- La2CoBi4 [P-4m2], double counting: fixed, kelvin: 600: PBEsol+DMFT at 600 K with a fixed double counting, paramagnetic PM-state E_gap (DMFT) 0.0 eV, mass enhancement m*/m from DFT+DMFT 2.20, DMFT Sommerfeld coefficient per mole of formula units 53.9 mJ/(mol K²), largest screened local moment along one axis from paramagnetic DMFT 1.10 μ_B, largest instantaneous local magnetic moment along one axis from DMFT 1.66 μ_B
- Ta2AlCaO6 [#47]: r2SCANh magnetization M 0.00 μB/atom
- Au5Pt4P [#63]: r²SCAN formation energy -0.14 eV/atom
- Pd4MnTe [#139], double counting: fixed, bands: r2scan, kelvin: 600: r2SCAN+DMFT at 600 K with a fixed double counting share of the density of states projected onto magnetic ions at the poorer gap edge in dynamical mean-field theory (0 if there is no gap or a wide band sets it) 0.00 %, DMFT average long-lived local moment per Mn atom 4.10 μ_B
- V2O3 [#2]: r2SCAN+U G 78 GPa, modulus of elasticity 207 GPa [expt.: V2O3 (α-Al2O3 type (trigonal), R-3c): shear modulus = 80.18 GPa (single crystal, 273 K, Hill average, ultrasonic pulse)]
- BiOF [I-4]: r²SCAN density 7.11 g/cm3, atomisation energy per atom 3.82 eV/atom [expt.: BiOF (E0_1 type, P4/nmm): density = 9.1 g/cm³]
- NbCu2O4F [#58]: r²SCAN average volume per atom 12.5 A^3/atom
- Cr5B2As [#140], u: 6.7, j: 0.76, double counting: fixed, bands: r2scan, kelvin: 600: r2SCAN+DMFT at 600 K with U = 6.7 eV, J = 0.76 eV and a fixed double counting share of the density of states projected onto magnetic ions at the poorer gap edge in dynamical mean-field theory (0 if there is no gap or a wide band sets it) 0.00 %
- CuHfAsSe [#156], start: HSE06: G0W0 from HSE06 smallest direct quasiparticle gap from G0W0 on top of HSE06 1.13 eV, difference between the lowest direct and fundamental band gaps (E_dir − E_g) from G₀W₀ on top of HSE06 0.61 eV
- Bi3Pd3Y [#129]: r2SCAN+rVV10 formation energy -0.38 eV/atom
- wurtzite BN: r²SCAN average volume per atom 5.9 A^3/atom [expt.: BN (F-43m): volume = 5.91 Å³/atom (diffraction)]
- Sn2Ga2O5 [#13]: r2SCAN+rVV10 average volume per atom 14.2 A^3/atom
- NaCaOsReO6 [P21]: HSE average volume per atom 11.3 A^3/atom
- Co3Pt2O7 [P3]: r²SCAN magnetization M 0.09 μB/atom
- BeMg2Si3N6 [#9]: r²SCAN calculated band gap 5.15 eV
- Ti2VGa [F-43m], (210) surface: r²SCAN (remark: perhaps lowered by a distortion) surface energy 1.87 J/m²